Simulation summary

Na6Si2O7 in P1 | LDA | ρ: 2.78 g/cc
Ac2GeCl2 in P-3m1 | PBE | V/N: 32.7 A^3/atom
Cu3W2Re2O12 in C2/m | r²SCAN | largest site-resolved magnetic moment: 0.84 μB | volume magnetization μ0M: 0.00 T | modulus of the electron spin polarization P(EF): 0.0 % | FM stabilisation energy against the most favourable competing order: -48 meV per magnetic atom
V3Re2Ru2Al in R-3m | r²SCAN | bulk modulus K: 274 GPa
EuZr(BO3)2 in R-3 | HSE06 | electronic band gap at the HSE06 level: 2.65 eV
VNiP in Pnma | r²SCAN | ρ: 6.79 g/cc
K2MnCl6 in Fm-3m | PBE | V/N: 27.0 A^3/atom [expt.: volume 24.92 Å³/atom (diffraction)]
Li8Al4As in R3m | PBE | ρ: 1.81 g/cc | cohesive energy: 2.58 eV per atom | N(EF): 0.13 per eV per atom